Computed values

When orthorhombic Rb₂Ni₃S₄ in #69 (-2.25% uniaxial strain along [010], other dimensions held) is calculated with vdW-DF-cx (remark: doubtful), the hole conductivity effective mass (directional harmonic mean) is 1.989 m_e. When PdNi5 in R32 (spins ferromagnetic) is calculated with PBE, the volume is 12 A^3/atom. When TiSiC2 in P3m1 (-1.5% biaxial strain in the (11-20) plane) is calculated with PBEsol, the perpendicular strain ε_⊥ along the (112̄0) normal is 1.161 %. When 2H-CuAlO₂ in #194 (-4.5% uniaxial strain along [0001]) is calculated with optB88-vdW, the volume is 10 A^3/atom. Experiment gives unstrained CuAlO2 (P63/mmc) a volume of 9.99 Å³/atom (diffraction). We ran TPSS on Mn2PCl in P4mm (on the lattice of Mn2AsCl) and found that its magnetic moment is 0.0 μ_B/atom. We ran PET-MAD-S 1.6 (machine-learned potential) on rhombohedral ordered Cd₀.₂Mg₀.₈S in #160 and found that its incompressibility is 58 GPa. We ran PET-MAD-S 1.6 (machine-learned potential) on W2V2Ge3Si5 in Pm and found that its incompressibility is 178 GPa. When tetragonal LuMn₄Al₈ in #139 (at 4 GPa) is calculated with TPSS, the N(E) within ~0.4 eV of E_F is 0.592 states/eV per atom. When Si-III is calculated with PBE, the incompressibility is 85 GPa. Measurements on it find a bulk modulus of 117 GPa (Si-III (bc8), pressure derivative fixed at 5, compression). When Al4PAs3 in Pmm2 is calculated with PBEsol+D3(BJ), the ΔH_f is -0.4 eV atom⁻¹. We ran WC on orthorhombic ordered Mg₀.₇₅Zn₀.₂₅O in #65 (-1% biaxial strain in the (001) plane) and found that its calculated bandgap is 3.4 eV. When 1T-PtSe2 in P-3m1 is calculated with rev-vdW-DF2, the unit-cell parameter a is 3.784 Å, the lattice parameter c is 4.977 Å, the mass density is 9.498 g cm⁻³ and the mean distance to the closest neighbouring atom is 2.539 Å. Experiment gives PtSe2 (P-3m1) a = 3.72, c = 5.06 Å (CdI2 type (C6)) and a density of 9.53 g/cm³. When monoclinic Cd₆S₃Se₂Te in #8 (+0.5% uniaxial strain along [100]) is calculated with LDA, the distance from cadmium to the furthest atom in its first coordination sphere is 2.754 Å and the mean transverse strain ε_trans is -0.185 %. We ran PBEsol on orthorhombic MgAgCu in #74 (+2% uniaxial strain along [010], other dimensions held) and found that its mean distance to the closest neighbouring atom is 2.669 Å, its shortest Ag–neighbor distance in the first coordination shell is 2.596 Å and its distance from silver to the furthest atom in its first coordination sphere is 3.096 Å. When cubic double perovskite Sr₂CrReO₆ is calculated with PBEsol (remark: doubtful), the ΔH_f is -2.4 eV atom⁻¹. We ran PBEsol on Al4As3Sb in Cm and found that its ΔH_f is -0.3 eV atom⁻¹.